DFT results

Task: estimate the HSE result for GaInO3 in R-3.
Answer: calculated smallest valence-to-conduction band gap at the same k-point 3.285 eV
When GaInO3 (β-Ga2O3 type, C2/m) is measured, the band gap is 3.3 eV (approximate).

Task: estimate the HSE06@PBE result for cadmium monosulfide in P6_3mc.
Answer: calculated smallest valence-to-conduction band gap at the same k-point 2.081 eV
Experimentally, CdS (sphalerite, F-43m) has a band gap of 2.42 eV (298 K).

Task: estimate the DFT-LDA result for a 2D form of Zr2HfS6 (+3% uniaxial strain in its plane, at right angles to a shortest lattice vector).
Answer: calculated smallest valence-to-conduction band gap at the same k-point 1.093 eV

Task: estimate the HSE06@PBE result for AlGaAg2O4 in C2/m (at 15 GPa).
Answer: calculated smallest valence-to-conduction band gap at the same k-point 3.116 eV

Q: What does GGA-PBEsol give for Al2CdSe2Te2 in C2 (-1.5% biaxial strain in the (001) plane)?
A: The calculated smallest valence-to-conduction band gap at the same k-point is 1.500 eV.

Q: What does MS2 give for orthorhombic BaF2 in Pnma?
A: The calculated smallest valence-to-conduction band gap at the same k-point is 7.295 eV.
Experiment gives BaF2 (Fm-3m) a smallest direct gap of 11.0 eV (far-UV reflectance).

Q: What does GGA-PBEsol give for ordered Ge1.5Si1.5N4 in Pm?
A: The calculated smallest valence-to-conduction band gap at the same k-point is 3.328 eV.

Q: What does GW (G₀W₀@PBE) give for alpha-selenium(I) bromide (at 2 GPa)?
A: The calculated smallest valence-to-conduction band gap at the same k-point is 1.874 eV.

Task: estimate the HSE06@PBE result for dilithium tungstate in Fd-3m (+1.2% biaxial strain in the (001) plane).
Answer: calculated smallest valence-to-conduction band gap at the same k-point 6.508 eV

Task: estimate the HSE result for geikielite (MgTiO3) in R-3.
Answer: calculated smallest valence-to-conduction band gap at the same k-point 5.272 eV
Experimentally, it has a band gap of 3.7 eV (298 K).

Task: estimate the HSE06@PBE result for a 2D form of ZrHf2S2Se4 (-2% biaxial strain in its plane).
Answer: calculated smallest valence-to-conduction band gap at the same k-point 1.398 eV

Q: What does HSE06@PBE give for Hg3Mg3Se5S in Cm (+1.5% biaxial strain in the (001) plane, other dimensions held)?
A: The calculated smallest valence-to-conduction band gap at the same k-point is 1.038 eV.

Q: What does GGA-PBE give for wurtzite ZnS in P63mc (started as wurtzite)?
A: The calculated smallest valence-to-conduction band gap at the same k-point is 2.078 eV.
Experimentally, ZnS (P63mc) has a band gap of 3.91 eV (2H, 2 K, gap at Gamma).

Q: What does HSE give for BiCuS2 in Pnma?
A: The calculated smallest valence-to-conduction band gap at the same k-point is 1.567 eV.
As measured, it has a band gap of 1.65 eV (approximate value).

Q: What does HSE06@PBE give for ordered SnS0.5Se1.5 in P-3m1 (-0.5% biaxial strain in the (0001) plane)?
A: The calculated smallest valence-to-conduction band gap at the same k-point is 1.633 eV.

Task: estimate the HSE result for sphalerite-type cadmium(II) selenide (at 4 GPa).
Answer: calculated smallest valence-to-conduction band gap at the same k-point 1.398 eV
As measured, CdSe (sphalerite, F-43m) at ambient pressure has a band gap of 1.7 eV (300 K, direct).